{"formula": "Ge2Sn4Se5Te", "sg": "No. 156", "xc": "MACE-MPA-0 (machine-learned potential)", "atomic volume [Å^3/atom]": 27.4}
{"formula": "Li2RbPBr6", "sg": "No. 148", "xc": "optB88-vdW", "atomic volume [Å^3/atom]": 30.0}
{"formula": "NaCl-type gallium monotelluride", "case": "-1% [111] uniaxial strain", "xc": "HISS+SOC", "atomic volume [Å^3/atom]": 25.0, "experiment": "unstrained GaTe (C2/m): volume = 29.94 Å³/atom (diffraction)"}
{"formula": "Rh2ZrSc", "sg": "No. 225", "xc": "r2SCAN", "atomic volume [Å^3/atom]": 17.2}